Calculated properties

DFT-PBEsol run on Pt2 Si2 Ti1 Zr1 (space group Pmn21, no. 31) finished: formation energy = -1.1 eV per atom
DFT (LDA) run on N5 Ti4 Zr1 (space group R-3m, no. 166) (remark: doubtful: it includes the strain energy of another functional's geometry) finished: formation energy = -2.1 eV per atom
DFT-PBEsol run on Hf1 N3 Ti1 Zr1 (space group P3m1, no. 156) finished: density of states within about 0.2 eV of the Fermi level = 0.338 states/eV per atom, shear modulus (Hill average) = 171.5 GPa, Young's modulus (Hill average) = 426.3 GPa, elastic constant C11 = 490.5 GPa, elastic constant C12 = 144.3 GPa, elastic constant C13 = 189.7 GPa
DFT (r2SCAN) run on CoNiGeSi (space group P21/m), (001) surface, 5.9 Å film finished: calculated band gap = 0.0 eV
DFT (LDA) run on As5 Ga1 In4 (space group Imm2, no. 44) finished: volume = 26 Å³ per atom
r²SCAN+SOC run on Mo1 W1 (space group C2/m, no. 12), (100) surface plane, t_film = 8.9 Å finished: work function = 4.7 eV
RPBE run on Ge1 O2 (space group I41/amd, no. 141), (001) surface plane, t_film = 11.4 Å finished: work function = 6.5 eV; vs measured: Ge1 O2 (rutile, P42/mnm): work function 5.5 eV
DFT (LDA) run on Al1 Au1 (space group P21/m, no. 11), (010) surface plane, t_film = 7.0 Å finished: density of states within about 0.4 eV of the Fermi level = 0.333 states/eV per atom
PET-OMAD-S (machine-learned potential) run on C4 Ge1 Si3 (space group P3m1, no. 156), B at the C position (site 4 of 4), 1 in every 16 substituted finished: substitution energy = 1.8 eV
AM05 run on Ge1 Si7 (space group P-43m, no. 215), neutral Si-on-Ge antisite, germanium-rich, 32 atoms/cell (remark: doubtful: it includes the strain energy of another functional's geometry) finished: formation energy = 0.0 eV
PET-MAD-S 1.6 (machine-learned potential) run on K2S3 (space group Cmc21) finished: volume = 27 Å³ per atom; vs measured: volume 27.08 Å³/atom (diffraction)
PET-MAD-S 1.6 (machine-learned potential) run on Ag1 As1 Ca1 (space group P63/mmc, no. 194) finished: formation energy = -0.9 eV per atom
hybrid DFT (HSE06) run on Al4 P3 Sb1 (space group P-43m, no. 215) finished: calculated band gap = 1.2 eV
DFT-PBEsol run on As1 Co1 S1 (space group P213, no. 198) finished: formation energy = -0.6 eV per atom
DFT-PBEsol run on C6 Hf1 Si5 (space group Pm, no. 6), B at the C position (site 2 of 6), 1 in every 12 substituted (remark: doubtful) finished: net spin moment of the cell = 0.285 μB, largest spin moment on one atom = 0.051 μB
LDA (VWN) run on ThSc3As4 (space group Pm-3m) finished: calculated band gap = 0.0 eV
DFT-PBEsol run on CeAuSb2 (space group P4/nmm), (100) surface, 4.4 Å film (remark: doubtful) finished: density of states within about 0.2 eV of the Fermi level = 1.825 states/eV per atom
DFT-PBEsol run on Hf1 Se4 Ta1 (space group P2/m, no. 10), 2D form, 1 ML finished: work function = 4.9 eV
DFT-PBE run on Ce2 S2 Te1 (space group P-3m1, no. 164), neutral Te-site vacancy, 30-atom supercell, referenced to the pure elements finished: formation energy = 3.2 eV
DFT-PBEsol run on Ge, (110) surface plane, 6.0 Å film with H-terminated surfaces finished: ionization energy = 4.6 eV
DFT-PBE run on Hf1 N2 Ta2 Zr1 (space group P4mm, no. 99) finished: density of states within about 0.4 eV of the Fermi level = 0.535 states/eV per atom
DFT (LDA) run on WMoAl10 (space group P312), neutral Al vacancy (site 5 of 5), 36-atom cell finished: density of states within about 0.4 eV of the Fermi level = 0.283 states/eV per atom
DFT (LDA) run on Pt1 S2 (space group P-3m1, no. 164), 2D form, thickness of 4 layers finished: ionization energy = 5.5 eV
DFT (r2SCAN) run on C1 Mo2 Si1 (space group Pmn21, no. 31), (100) surface plane, t_film = 6.0 Å finished: calculated band gap = 0.0 eV